Calculated properties

With PBEsol, we obtain for FeGe2 (space group I4/mcm) (-0.75% uniaxial strain along [001]) a density of states within about 0.2 eV of the Fermi energy of 0.486 states/eV per atom, a spin polarization P close to the Fermi level of -26.03 %, a largest on-site spin moment of 1.165 μ_B, an energy relative to the unstrained structure of 0.695 meV per atom and a uniaxial stress (+ tensile, − compressive) of -2.129 GPa. Experiment gives unstrained FeGe2 (I4/mcm) an ordered moment of 1 μB (for Fe, 4.2 K, approximate).
Calculations on Mn4FePtNi4 (space group P4mm) (+1.6% biaxial strain in the (001) plane) with optB88-vdW yield a density of states within about 0.2 eV of the Fermi energy of 0.800 states/eV per atom, a spin polarization P close to the Fermi level of -14.28 % and a largest on-site spin moment of 3.404 μ_B.
Calculations on Pt2CuAl (space group P2/m) (-1% uniaxial strain along [001]) with AM05 yield a density of states within about 0.2 eV of the Fermi energy of 0.497 states/eV per atom and an average v_F of 4.951 10⁵ m/s.
With r2SCAN, we obtain for ScInCS (space group P2/m) a density of states within about 0.2 eV of the Fermi energy of 0.115 states/eV per atom.
With r2SCAN-L, we obtain for GaAlSc6O2 (space group Fmmm) (ε = -1.5% along [010], all other strain components zero) a density of states within about 0.2 eV of the Fermi energy of 0.548 states/eV per atom.
Calculations on MnCsF6 (space group R-3m) (at the lattice parameters of CsReF6) with AM05+SOC (remark: doubtful: the average over energy may be far from the value at the Fermi level itself, and can even change the other way) yield a density of states within about 0.2 eV of the Fermi energy of 0.966 states/eV per atom.
Calculations on Bi2CaHg2Na2 (space group R-3m) ((0001) in-plane biaxial strain of -1%) with HSE06 yield a density of states within about 0.2 eV of the Fermi energy of 0.311 states/eV per atom, an energy relative to the unstrained structure of 1.326 meV per atom and a mean in-plane stress σ_∥ (positive = tensile) of -0.668 GPa.
With LDA, we obtain for MnFe7 (space group Pmmm) a density of states within about 0.2 eV of the Fermi energy of 1.210 states/eV per atom, a spin polarization P close to the Fermi level of 48.21 % and a largest on-site spin moment of 2.197 μ_B.
Calculations on Cu2UP2 (space group P-3m1) (+2.25% biaxial strain parallel to (10-10), zero out-of-plane strain) with TM yield a density of states within about 0.2 eV of the Fermi energy of 0.502 states/eV per atom, a spin polarization P close to the Fermi level of 97.64 % and a largest on-site spin moment of 2.011 μ_B. Experiment gives unstrained Cu2UP2 (P-3m1) an ordered moment of 2 μB (for U).
Calculations on titanium phosphide (space group Fm-3m) (at the lattice parameters of ScP) with PBEsol yield a density of states within about 0.2 eV of the Fermi energy of 0.849 states/eV per atom, an average v_F of 4.213 10⁵ m/s, a G_VRH of 53.95 GPa, an E_VRH of 125.4 GPa, a c11 of 145.1 GPa and a c12 of 20.29 GPa.
With SCAN+rVV10, we obtain for Ir5Ni (space group Cmmm) (+2% biaxial strain parallel to (001), zero out-of-plane strain) a density of states within about 0.2 eV of the Fermi energy of 1.253 states/eV per atom.
With r2SCAN, we obtain for Al3Na4Ge (space group Pmm2) a density of states within about 0.2 eV of the Fermi energy of 0.347 states/eV per atom.